r²SCAN gives orthorhombic Mg3S2Te (Immm) a formation energy of -1.37 eV/atom. r²SCAN+D3(BJ) gives monoclinic HSbS2 (C2/m) a volume per atom of 20.9 Å³/atom. DFT-LDA predicts that monoclinic VW2 (P2_1/m) (remark: doubtful: it includes the strain energy of another functional's geometry) has a formation energy of -0.04 eV/atom. LAK predicts that cubic Sr2YFeO6 (Fm-3m) has a net magnetization of 0.30 μB/atom. GFN1-xTB (tight binding) predicts that monoclinic Si2GeC3 (Cm) (-1.6% equibiaxial strain in (100)) has a hole conductivity effective mass (directional harmonic mean) of 0.985 m_0. PBEsol+DMFT gives Ta5Nb4 (I4/mmm) a largest long-lived d-shell local moment in the paramagnetic state of 0.104 μ_B, an instantaneous d-shell moment (maximum over sites) of 1.734 μ_B and an effective mass enhancement of 1.053. HSE gives hexagonal InHF2 (P6_3/mmc) an effective mass of electrons of 0.57 m_0. r²SCAN gives TaNbPt3 (P4mm) a volume per atom of 16.5 Å³/atom. HSE gives orthorhombic AuCu2GaS4 (Fmm2) a theoretical electronic band gap of 0.00 eV. Experiment gives Cu3AsS4 (Pmn21) a band gap of 1.28 eV (powder, diffuse reflectance absorption edge). OFR2 gives orthorhombic Cu3AsS4 (Amm2) a theoretical electronic band gap of 0.00 eV. HSE predicts that In2ScPd3 (P4/mmm) has a theoretical electronic band gap of 0.00 eV. DFT-LDA gives tetragonal Sc5RhZn4 (P4/mmm) a N(E) within ~0.2 eV of EF of 0.893 states/eV per atom. HSE gives monoclinic WAs2 (tungsten diarsenide) (C2/m) ((100) in-plane biaxial strain of +2.4%, no out-of-plane cell relaxation) a theoretical electronic band gap of 0.00 eV. HSE gives tetragonal BaIn6Si2 (P4/mmm) a compression modulus of 43 GPa. LDA+SOC gives a freestanding sheet of ordered W0.5Mo0.5O3 (in-plane strain: -0.8%, biaxial) (remark: doubtful) a conduction band minimum below the vacuum level of 7.11 eV. HSE12s predicts that half-Heusler ErNiSb (+1% equibiaxial strain in (110)) has a theoretical electronic band gap of 0.00 eV.